Simulation summary

According to r2SCAN meta-GGA, CaPd$_2$SnSi in I4mm has a formation energy of -0.7 eV/atom.
According to r²SCAN+SOC, Ca$_2$Pt$_2$Cd in Immm (remark: doubtful: it includes the strain energy of another functional's geometry) has a formation energy of -0.9 eV/atom.
According to HSE06 hybrid DFT, VPt$_2$Ga in P6$_3$/mmc (remark: doubtful: it includes the strain energy of another functional's geometry) has a formation energy of -0.6 eV/atom.
At the TPSS level, Fe$_4$Ni$_2$AlGa in P-4m2 (2 + 2 superlattice) shows a formation energy of -0.3 eV/atom.
According to DFT-LDA, Hf$_3$Nb$_3$Si$_2$ in R32 (1 + 1 superlattice) (remark: doubtful: it includes the strain energy of another functional's geometry) has a formation energy of -0.3 eV/atom.
According to DFT-LDA, 2H-YCuO2 in P63/mmc (remark: doubtful: it includes the strain energy of another functional's geometry) has a formation energy of -2.6 eV/atom.
According to GGA-PBEsol, BaAgSb in P6$_3$/mmc has a formation energy of -0.8 eV/atom.
At the r2SCAN meta-GGA level, LuScMn2Ru2Ge4 in C222 shows a formation energy of -0.6 eV/atom.
According to r2SCAN meta-GGA, SrPtSnSiGe in P4mm (2 + 2 superlattice) has a formation energy of -0.6 eV/atom.
At the SevenNet-l3i5 (machine-learned potential) level, CaRhO in P42/mmc shows a formation energy of -1.1 eV/atom.
According to GGA-PBEsol, Ba$_8$PbGeP$_2$ in P4/mmm (1 + 1 superlattice) has a formation energy of -0.7 eV/atom.
As measured, ScPd (Pm-3m) has a formation enthalpy of -179 kJ/mol, or -0.926 eV/atom. According to HSE06 hybrid DFT, ScPd in Pm-3m (remark: doubtful: it includes the strain energy of another functional's geometry) has a formation energy of -1.0 eV/atom.
According to PET-OMat-S (machine-learned potential), NbWFe$_2$Co$_8$ in P-4m2 (1 + 1 superlattice) has a formation energy of 0.0 eV/atom.
According to GGA-PBEsol, NdMnGe in P4/nmm (remark: not the ground state) has a formation energy of -0.4 eV/atom.
According to PET-MAD-S 1.6 (machine-learned potential), ordered WSi$_{0.5}$Ge$_{1.5}$ in Amm2 has a formation energy of 0.0 eV/atom.
As measured, SiS2 (Ibam) has a formation enthalpy of -250.6 kJ/mol (298 K). According to WC, tetragonal SiS$_2$ in I-42d has a formation energy of -0.7 eV/atom.
At the MACE-MPA-0 (machine-learned potential) level, Pt$_2$B in Pnnm shows a formation energy of -0.3 eV/atom.
According to GGA-PBEsol, BiNbO$_4$ in P2/c has a formation energy of -2.2 eV/atom.
According to DFT-LDA, FeRuSi$_4$ in P4/mmm (1 + 1 superlattice) has a formation energy of -0.5 eV/atom.
At the HSE06 hybrid DFT level, Rb$_2$Al$_2$BiAsH$_2$ in Pc (2 + 2 superlattice) shows a formation energy of -0.4 eV/atom.
At the HSE06 hybrid DFT level, BaPt2Cu2Au in Cccm shows a formation energy of -0.4 eV/atom.
In experiments on MoC (P-6m2), the formation enthalpy is -8.4 kJ/mol (simple hexagonal, 298 K). According to WC, γ-MoC (remark: doubtful: it includes the strain energy of another functional's geometry) has a formation energy of -0.2 eV/atom.
At the MACE-MPA-0 (machine-learned potential) level, RuInSn in P4/nbm (2 + 2 superlattice) shows a formation energy of -0.1 eV/atom.
According to PET-OMat-S (machine-learned potential), Pt$_6$SnPb in R-3m (2 + 2 superlattice) has a formation energy of -0.2 eV/atom.